Simulation summary

We ran PBE on HfSi₂Ge₃ [P3m1] and found that its cell volume per atom is 24 Å³ per atom.
When TiWO5 [Pmn21] (-2% uniaxial strain along [010]) is calculated with PET-OMAD-S (machine-learned potential), the cell volume per atom is 13 Å³ per atom.
We ran PBE on CuAu-type GaInP₂ (pressurized to 1.5 GPa) and found that its cell volume per atom is 23 Å³ per atom.
When Ag₃In₃Sn₂ [Pmm2] (pressurized to 4 GPa) is calculated with LDA, the cell volume per atom is 21 Å³ per atom.
When MnP-type PtSi (ε_[010] = -1%, uniaxial) is calculated with MACE-MPA-0 (machine-learned potential), the cell volume per atom is 15 Å³ per atom. As measured, unstrained PtSi (Pnma) has a volume of 14.95 Å³/atom (diffraction).
When Au2Pb [Fd-3m] is calculated with PBE, the cell volume per atom is 22 Å³ per atom. In the lab, Au2Pb (Fd-3m) shows a volume of 20.75 Å³/atom (diffraction).
When rutile NbO₂ is calculated with PBEsol, the cell volume per atom is 12 Å³ per atom. In the lab, NbO2 (I41/a) shows a volume of 11.72 Å³/atom (diffraction).
When Zr7C3N4 [C2/m] (-0.8% biaxial strain in the (001) plane) is calculated with MACE-MPA-0 (machine-learned potential), the cell volume per atom is 12 Å³ per atom.
When rhombohedral Sb₂Se₃ [R3̄m] is calculated with PBE+D2, the cell volume per atom is 27 Å³ per atom. When Sb2Se3 (Pnma) is measured, the volume is 27.09 Å³/atom (diffraction).
When HgMg₂SeTe₂ [P3m1] is calculated with SevenNet-l3i5 (machine-learned potential), the cell volume per atom is 33 Å³ per atom.
We ran PBE on TaNbP₂ [Imm2] (ε_[010] = +0.5%, uniaxial) and found that its cell volume per atom is 16 Å³ per atom.
We ran PBE+D3(BJ) on As₂P₅I₃ [Cm] (pressurized to 6 GPa) and found that its cell volume per atom is 21 Å³ per atom.